Simulation summary

According to revTPSS, pyrochlore Lu2V2O7 (space group Fd-3m) (under 9 GPa) has a DOS near E_F (about ±0.4 eV) of 0.302 states/eV per atom, a DOS spin polarization near E_F of 99.10 % and a highest spin moment of any atom of 0.973 μB. In experiments on Lu2V2O7 (Fd-3m) at ambient pressure, the ordered moment is 0.97 μB (powder, for V, 5 K, SQUID saturation moment per V).

At the BLYP level, TaRh (space group P4/mmm) shows a DOS near E_F (about ±0.4 eV) of 0.857 states/eV per atom.

At the WC level, Ti2PdAl8 (space group P4/mmm) shows a DOS near E_F (about ±0.4 eV) of 0.499 states/eV per atom.

According to DFT (r2SCAN), TaNb2Mo2Rh (space group I4mm) (under 4 GPa) has a DOS near E_F (about ±0.4 eV) of 0.636 states/eV per atom.

At the hybrid DFT (HSE06) level, CsCl-type CoSi (space group Pm-3m) shows a DOS near E_F (about ±0.4 eV) of 0.103 states/eV per atom, a DOS spin polarization near E_F of 45.78 % and a highest spin moment of any atom of 1.085 μB.

At the vdW-DF-C09 level, ZrTiCl5F (space group I4mm) (remark: not the ground state) shows a DOS near E_F (about ±0.4 eV) of 0.470 states/eV per atom, a DOS spin polarization near E_F of 67.46 % and a highest spin moment of any atom of 1.462 μB.

According to hybrid DFT (HSE06), Fe2RhAu (space group C2/m) has a DOS near E_F (about ±0.4 eV) of 0.434 states/eV per atom and a DOS spin polarization near E_F of -58.68 %.

At the r2SCAN+SOC level, InB5Sb6 (space group P3m1) shows a DOS near E_F (about ±0.4 eV) of 0.207 states/eV per atom.

At the MS-PBEl level, Mo2B (space group P-31m) shows a DOS near E_F (about ±0.4 eV) of 0.511 states/eV per atom.

According to rVV10, Ca3As2P (space group P-62m) (-1.5% [0001] uniaxial strain) has a DOS near E_F (about ±0.4 eV) of 0.090 states/eV per atom.

According to vdW-DF-cx, Ta3Te2 (space group I4/mmm) has a DOS near E_F (about ±0.4 eV) of 0.538 states/eV per atom.

According to DFT (LDA), Sn2PbSi (space group C2/m) has a DOS near E_F (about ±0.4 eV) of 0.158 states/eV per atom and an ω_max(Γ) of the simulation cell of 339.3 1/cm.